crystal & symmetry & case & theory & result & experiment \\
\hline
alpha-quartz GeO2 & P3221 & Al substituting for Ge, 11.1% Al & PBEsol & lattice parameter along the a axis 5.003 angstrom; lattice parameter c 5.700 angstrom; ⟨d$_{NN}$⟩ (dopant site, 4-fold coordination) 1.765 angstrom; relative change in volume per atom 1.042 % & - \\
FeB-type TiSi & - & - & PBE & lattice parameter along the a axis 6.534 angstrom; cell length b 3.648 angstrom; lattice parameter c 5.008 angstrom; density ρ 4.226 g/cc; average nearest-neighbour interatomic distance 2.488 angstrom; smallest interatomic separation 2.408 angstrom & a = 6.55, b = 3.64, c = 4.99 Å (published cell of synthetic TiSi, on the paper's own axes), density = 4.34 g/cm³ (orthorhombic, printed as specific gravity) \\
1T-TiSe$_2$ & - & $\mathrm{Al_{Ti}}$ defect, on 1 of 9 sublattice sites & PBE+D3(BJ) & lattice parameter along the a axis 3.502 angstrom; lattice parameter c 5.832 angstrom; ⟨d$_{NN}$⟩ (dopant site, 6-fold coordination) 2.537 angstrom; relative change in volume per atom 0.998 % & - \\
TiNbB$_2$ & Amm2 & - & r2SCAN & lattice parameter along the a axis 3.096 angstrom; cell length b 3.286 angstrom; lattice parameter c 8.647 angstrom; density ρ 6.132 g/cc; average nearest-neighbour interatomic distance 2.111 angstrom; smallest interatomic separation 1.840 angstrom & - \\